Calculated properties

| Crystal | Symmetry | System | lab value | Theory | Remark | Result |
|---|---|---|---|---|---|---|
| TaNbW2Mo2 | Amm2 | -0.8% (100) biaxial strain | - | PBE | - | theoretical band gap 0.00 eV |
| half-Heusler TaFeSb | F-43m | +3% uniaxial strain along [110], other dimensions held | - | PBE | - | mean distance to the nearest neighbour 2.578 Å; shortest distance from Ta to its first shell of neighbours 2.572 Å; longest distance from Ta to its first shell of neighbours 2.635 Å |
| PtNi2 | C2/m | - | - | LDA | - | density of states within about 0.2 eV of the Fermi level 1.730 states/eV per atom; spin polarisation near the Fermi level -65.51 %; largest spin moment on one atom 0.716 μB |
| MnTe | Cmcm | uniaxial strain ε = +1.2% along [010] | - | PBE | - | net magnetic moment 0.00 μB per atom |
| BiSb3Se3Te3 | R3m | uniaxial strain ε = -0.8% along [100] | - | PBE+D3(BJ) | - | volume 29.2 Å³ per atom |
| KCu2TaSe4 | Ama2 | -2% biaxial strain in the (010) plane | unstrained KCu2TaSe4 (Ama2): volume = 25.52 Å³/atom (diffraction) | r2SCAN | - | volume 25.7 Å³ per atom |
| LiCu | R-3m | at the lattice parameters of LiZn | - | PBEsol | - | mean distance to the nearest neighbour 2.699 Å; mean distance from the Cu site to its 12 nearest neighbours 2.726 Å |
| MoRu | P4/mmm | - | - | LDA | - | lowest optical phonon at the zone centre (negative if imaginary) 162.9 cm⁻¹ |
| Ru2B3 | P63/mmc | - | a = 2.904, c = 12.812 Å (W2B5 type, arc-melted, X-ray powder diffraction), density = 8.32 g/cm³ (hexagonal, theoretical density from lattice) | PBEsol | - | lattice constant a 2.891 Å; lattice constant c 12.75 Å; density 8.440 g/cm³; mean distance to the nearest neighbour 2.044 Å |
| HfSiO4 | P-6m2 | -2% biaxial strain in the (10-10) plane | unstrained HfSiO4 (I41/amd): highest zone-centre phonon = 1018 cm⁻¹ (Raman spectroscopy) | PBEsol | without LO-TO splitting | highest zone-center phonon frequency 1201 cm⁻¹ |
| LiLaPbP2 | Pmmm | - | - | PBE | - | formation energy -0.72 eV per atom |
| Cd5S3Se2 | R3m | - | - | PBE | - | theoretical smallest direct gap 0.643 eV |
| Ge2STe | Cm | - | - | PBE | - | mean electron effective mass 0.19 electron masses |
| Zr2Nb3C2N3 | R3m | at a pressure of 3 GPa | - | r2SCAN | - | lattice constant a 3.189 Å; lattice constant c 38.86 Å; density 7.673 g/cm³; mean distance to the nearest neighbour 2.228 Å; shortest distance from N to its first shell of neighbours 2.235 Å; longest distance from N to its first shell of neighbours 2.310 Å |
| Hf2MoN3 | P-3m1 | - | - | PET-MAD-S 1.6 (machine-learned potential) | without LO-TO splitting | highest zone-center phonon frequency 583 cm⁻¹ |
| Mg2SnSiN4 | C2 | at a pressure of 12 GPa | - | r2SCAN | - | longest distance from Mg to its first shell of neighbours 2.056 Å; change in volume -6.375 % |